KNaPdS2 [Cmc21], (010) surface, 16.5 Å film / HISS / theoretical band gap E_g: 1.8 eV
orthorhombic TaNbW6 [Imm2, #44] / DFT (PBEsol) / ΔH_f: -0.1 eV per atom
monoclinic Cd2Zn3S5 (100) surface [C2, #5], 17.6 Å thick / HISS / theoretical band gap E_g: 2.6 eV
tetragonal Cr2Rh3 [I4/mmm, #139], He_{i}^{×}, chromium-rich, 25 atoms/cell / MS-PBEl (remark: doubtful: it includes the strain energy of another functional's geometry) / defect formation enthalpy ΔH_f: 4.7 eV
tetragonal Ta2Se [P4/nmm, #129], P_{Se}, substitution level 1/8 / SCAN+rVV10 / density of states within about 0.4 eV of the Fermi energy: 0.493 states/eV per atom
tetragonal LaPdGeP (100) surface [P4/nmm, #129], 12.5 Å thick / DFT (r2SCAN) / work function: 3.8 eV
rhombohedral RhPt3Pd3 (0001) surface [R-3, #148], 9.0 Å thick / BEEF-vdW / density of states within about 0.2 eV of the Fermi energy: 2.085 states/eV per atom
In2AsBi [I-42d] / r²SCAN+D3(BJ) (remark: doubtful: it includes the strain energy of another functional's geometry) / ΔH_f: -0.2 eV per atom
monoclinic Ti2CrTa3C6 [C2/m, #12] / optPBE-vdW / density of states within about 0.4 eV of the Fermi energy: 0.353 states/eV per atom / near-E_F spin polarization: 8.92 % / largest local magnetic moment (spin contribution): 1.610 Bohr magnetons
monoclinic Pd6Ag5Sn [P2/m, #10], Sn_{Ag}^{×} (next to 2 Ag, 8 Pd and 2 Sn), 24-atom host supercell, chemical potentials taken from the elemental phases / SevenNet-l3i5 (machine-learned potential) / defect formation enthalpy ΔH_f: -1.0 eV
orthorhombic TeO2 [Pmc21, #26] / rev-vdW-DF2 / V/N: 15 Å³/atom [measured: TeO2 (P41212): volume = 14.70 Å³/atom (diffraction)]
orthorhombic Mg2ZrIr3 (010) surface [Cmmm, #65], 13.4 Å thick / optB88-vdW (remark: doubtful: it includes the strain energy of another functional's geometry) / surface formation energy: 2.2 J m⁻²
A15 Mo3Al [Pm-3n, #223], Ag_{Mo}, substitution level 1/24 / PET-OMat-S (machine-learned potential) / ΔE_sub: 2.3 eV
monoclinic Ti3AgAl4 [P2/m, #10], V_{Ag}^{×}, 32 atoms/cell / DFT (PBEsol) / density of states within about 0.4 eV of the Fermi energy: 0.756 states/eV per atom
triclinic NiV2F12 [P-1, #2] / HISS / largest local magnetic moment (spin contribution): 1.812 Bohr magnetons
Ta2VO6 [P-31m], neutral O vacancy, 27-atom cell / r²SCAN+rVV10 / net spin magnetization integrated over the cell: 9 Bohr magnetons / largest local magnetic moment (spin contribution): 2.620 Bohr magnetons
AgAl6 [I4/mmm], (101) surface, 8.6 Å film / hybrid DFT (HSE06) / theoretical band gap E_g: 0.0 eV
tetragonal ZrIrPt2 [P4/mmm, #123], N_{i}^{×}, 32-atom host supercell, chemical potentials taken from the elemental phases / r²SCAN+rVV10 / defect formation enthalpy ΔH_f: 2.0 eV
rhombohedral NiCu3 [R-3m, #166] / DFT (PBEsol) / V/N: 11 Å³/atom
orthorhombic Co3Si (010) surface [Cmcm, #63], 3.7 Å thick / PET-OMat-S (machine-learned potential) / surface formation energy: 2.3 J m⁻²
monoclinic Hf2ZrTiO8 [C2/m, #12], V_{Hf}^{×}, 36-atom host supercell, chemical potentials taken from the elemental phases / hybrid DFT (HSE06) (remark: doubtful: it includes the strain energy of another functional's geometry) / defect formation enthalpy ΔH_f: 18.6 eV
hexagonal Ta2NbV3N6 [P-6, #174], v_{N}^{×}, 36-atom host supercell, chemical potentials taken from the elemental phases / hybrid DFT (HSE06) (remark: doubtful: it includes the strain energy of another functional's geometry) / defect formation enthalpy ΔH_f: 3.6 eV
cubic SrAu4Sn [F-43m, #216], V_{Sn}^{×}, 24-atom host supercell, chemical potentials taken from the elemental phases / DFT (PBEsol) (remark: doubtful) / defect formation enthalpy ΔH_f: 0.6 eV
weberite-type MgAg2InF7, Hg_{In}, substitution level 1/4 / DFT (r2SCAN) / cell length a: 7.476 angstrom / lattice parameter b: 10.62 angstrom / c: 7.745 angstrom / mean dopant-site bond length (CN = 6): 2.321 angstrom / per-atom volume change ΔV/V_0: -0.242 %